Crystal; Symmetry; Case; measured; Method; Remark; Result
La3CuSnSe7; P63; uniaxial strain ∥ [11-20]: -1.5%; -; RS-DDH; -; calculated smallest direct gap 2.162 eV
TiSiO4; I-4; -; -; rigid-ion Morse (force field); without LO-TO splitting; maximum zone-center phonon frequency (no LO-TO splitting) 1057 1/cm
NaCl-type GaN; -; -; GaN (P63mc): volume = 11.52 Å³/atom (diffraction); AM05; -; V/N 9.4 Å^3/atom
Ga4PN2Sb; R3m; -; -; PET-OMAD-S (machine-learned potential); doubtful: the cells may differ in a second way, such as a distortion that only some of them made, so their differences needn't come from the stated change; lowest zone-centre optic mode frequency (negative when imaginary) 21.60 1/cm
In2Sc3P3N2; C2/m; -; -; r²SCAN; -; V/N 17.2 Å^3/atom
wurtzite BP; P63mc; +1.6% uniaxial strain along [0001], other dimensions held; BP (F-43m): smallest direct gap = 4.25 eV (film, photo- and electroreflectance); r²SCAN; -; calculated smallest direct gap 3.039 eV
Pr2Mn4Si3Ge; Amm2; -; -; GGA-PBEsol; doubtful: the reference from which the result counts may be unsound; E_mix (ref. PrMn2Si2 and PrMn2Ge2, both I4/mmm) -4.655 meV atom⁻¹
PdAl4Si; P4/mmm; -; -; AM05; -; heat of formation -0.28 eV per atom
SrPbP; P4/nmm; at 1.5 GPa; -; r²SCAN; -; V/N 29.2 Å^3/atom
Ga3AlPAs3; Pmm2; -3% biaxial strain parallel to (001); -; optB86b-vdW; -; "energy relative to the unstrained structure 15.47 meV atom⁻¹; mean in-plane stress (negative in compression) -3.798 GPa"
IrGe; Pnma; fixed IrSi cell; -; MS-B86bl; -; density of electronic states g(E) within roughly 0.2 eV on either side of the Fermi level 0.442 states/eV per atom
LaIrAl6; P4/mmm; -; -; PET-OMAD-S (machine-learned potential); -; "stiffness matrix element C44 49.14 GPa; VRH Poisson's ratio 0.284; longitudinal acoustic velocity (polycrystalline average) 5.166 km/s; aggregate shear-wave velocity V_S 2.838 km/s; Debye temperature from elastic constants 352.3 K"